HSE06@PBE gives hexagonal GaN (P6_3/mmc, No. 194) a calculated band gap of 2.5 eV. In experiments on GaN (P63mc), the band gap is 3.44 eV (direct).
PBE gives orthorhombic InAuCs2Cl6 (Pmn2_1, No. 31) (at a pressure of 4 GPa) a density of 4.843 g/cm3, a nearest-neighbor distance averaged over all atoms of 2.635 Å, a distance from chlorine to the closest atom in its first coordination shell of 2.369 Å, a maximum first-shell bond length around chlorine of 2.684 Å and a relative volume change of -19.19 %.
PBE gives hexagonal FeScGe (P-62m, No. 189) (AFM, alternating (0001) planes) a mean atomic volume of 16 Å³ per atom.
AM05 gives Pb2SSe (R-3m) a calculated band gap of 0.3 eV. Measurements on PbS0.5Se0.5 (alloy, Fm-3m) find a band gap of 0.33 eV (300 K).
PBE predicts that monoclinic NbTaLi2O6 (C2, No. 5) (+1.5% [010] uniaxial strain) has a maximum first-shell bond length around lithium of 2.068 Å and a mean transverse strain ε_trans of -0.113 %.
PBE predicts that monoclinic Mo7Ti (P2/m, No. 10) has a mean atomic volume of 16 Å³ per atom.
PET-OMat-S (machine-learned potential) gives trigonal Ga3NPAs (P3m1, No. 156) a mean atomic volume of 19 Å³ per atom.
rigid-ion Morse (force field) gives orthorhombic ZrGe2SiO8 (Pmmm, No. 47) a mean atomic volume of 10 Å³ per atom.
MACE-MPA-0+D3(BJ) (machine-learned potential) gives BiSb3Se3Te3 (R3m) a lowest optical phonon frequency at Γ (imaginary shown as negative) of 22.42 cm^-1.
SevenNet-0 (machine-learned potential) gives YSiGeTaO8 (I-4m2) a bulk modulus K of 182 GPa.
RPBE predicts that rhombohedral AlIn2ScO6 (R3, No. 146) has a calculated band gap of 2.8 eV.
AM05 predicts that cubic ZrSiO4 (F-43m, No. 216) (biaxially strained by -1.5% in the (110) plane) has a lowest optical phonon frequency at Γ (imaginary shown as negative) of -45.56 cm^-1.